{"formula": "CSi7", "sg": "P-43m, no. 215", "case": "-3% biaxial strain in the (001) plane", "xc": "Tersoff (force field)", "cell volume per atom [Å³ per atom]": 16.4}
{"formula": "CsCl-type IRb", "sg": "Pm-3m, no. 221", "xc": "SevenNet-l3i5 (machine-learned potential)", "cell volume per atom [Å³ per atom]": 45.0, "lab value": "IRb (Fm-3m): volume = 49.21 Å³/atom (diffraction)"}
{"formula": "Ga2NAs", "sg": "P3m1", "xc": "revPBE", "cell volume per atom [Å³ per atom]": 17.7}
{"formula": "C3Ta2Zr", "sg": "P21/m, no. 11", "case": "-0.5% uniaxial strain along [001]", "xc": "DFT-r2SCAN", "cell volume per atom [Å³ per atom]": 11.6}
{"formula": "ordered In0.25Ga0.5Al0.25As", "sg": "P-4m2, no. 115", "case": "-2.4% uniaxial strain along [100]", "xc": "PET-OMAD-S+D3(BJ) (machine-learned potential)", "cell volume per atom [Å³ per atom]": 23.1}
{"formula": "In3Al2As5", "sg": "Cm", "case": "-1.5% biaxial strain in the (001) plane", "xc": "SevenNet-0 (machine-learned potential)", "cell volume per atom [Å³ per atom]": 26.6}
{"formula": "Ge2O6PbSr", "sg": "P4/mmm, no. 123", "xc": "DFT-PBE", "cell volume per atom [Å³ per atom]": 11.6}
{"formula": "ordered Si0.5Sn0.5", "sg": "Pmma, no. 51", "case": "-3.6% biaxial strain in the (100) plane", "xc": "DFT-PBEsol", "cell volume per atom [Å³ per atom]": 25.4}